Computed values

[DFT-PBEsol] B4Os4Pa (P42/n, No. 86): net magnetization = 0.00 μB/atom
[DFT-r2SCAN] hexagonal H3O3Y (P63/m, No. 176): ρ = 3.85 g/cm³, formation energy ΔE_cp relative to the most competing phases = -19 meV atom⁻¹, E_coh = 4.91 eV/atom [measured: density 3.9 g/cm³]
[r2SCAN+U+rVV10] Cl6CrCsV (P3m1, No. 156): maximum on-site magnetic moment = 2.66 μB, spontaneous magnetization = 0.00 T, magnetic energy difference ΔE = E_other − E_FM (lowest-energy other order) = -83 meV per magnetic atom
[DFT-r2SCAN] Na2Ti2Sb2O (I4/mmm): maximum on-site magnetic moment = 0.57 μB, spontaneous magnetization = 0.00 T, abs(P(E_F)) = 0.0 %, magnetic energy difference ΔE = E_other − E_FM (lowest-energy other order) = -28 meV per magnetic atom
[DFT-r2SCAN] LaLuAl2O6 (Imm2): net magnetization = 0.00 μB/atom
[r2SCAN+rVV10] Bi5Sm3Ti (P63/mcm, No. 193): G-modulus = 31 GPa, Young's modulus = 81 GPa
[DFT-r2SCAN] H2MnNiO4 (Fdd2, No. 43): V/N = 7.5 Å³/atom
[DFT-r2SCAN] CaCe2Os3Si3 (P4/nmm): formation enthalpy = -0.64 eV/atom
[DFT-HSE06] LiSe2Sm (I41/amd, No. 141) (remark: 4f levels left out): computed E_gap = 2.28 eV
[DFT-r2SCAN] KAgCd3S4 (Cm): V/N = 25.6 Å³/atom
[DFT-PBE] orthorhombic C2Cr3: G-modulus = 170 GPa, Young's modulus = 434 GPa [measured: shear modulus 182 GPa (polycrystal, ultrasonic interferometry), Young's modulus 373 GPa (orthorhombic, ceramic)]
[DFT-r2SCAN] YCd2 (P4/nmm): formation enthalpy = -0.34 eV/atom
[DFT-r2SCAN] F3ORu (C2, No. 5): net magnetization = 0.00 μB/atom
[DFT-r2SCAN] CoNi4Zr (F-43m, No. 216): V/N = 12.4 Å³/atom
[DFT-r2SCAN] Pt3SiZr2 (R-3m, No. 166): V/N = 16.7 Å³/atom
[DFT-HSE06] Cl2IW (Amm2, No. 38): formation enthalpy = -0.63 eV/atom
[DFT-PBE] BaFMnSb (P4/nmm, No. 129): net magnetization = 0.00 μB/atom
[DFT-r2SCAN] Yb4Mg3Al (Im-3m): G-modulus = 24 GPa, Young's modulus = 59 GPa
[DFT-HSE06] As4Ba3Li4 (Immm, No. 71): V/N = 24.1 Å³/atom
[G0W0 with the Wannier-Mott model (from r2SCAN)] BrClI6 (P1, No. 1): lowest direct excitonic transition energy from G₀W₀ and the Bethe–Salpeter equation = 2.18 eV
[DFT-HSE06] KNbCl6 (F-43m): computed E_gap = 3.15 eV
[DFT-r2SCAN] Sr(IO3)2 (C2/c): formation enthalpy = -1.09 eV/atom [measured: Sr(IO3)2 (P-1): formation enthalpy -1019.2 kJ/mol (298 K)]
[DD-r2SCANH with spin-orbit coupling] GeS2 (P42/nmc, No. 137): computed E_gap = 2.71 eV [measured: GeS2 (amorphous): optical gap 3.07 eV (298 K, Tauc gap)]
[r2SCAN+U] BaFeO6Si2 (P4/m, No. 83): formation enthalpy = -2.89 eV/atom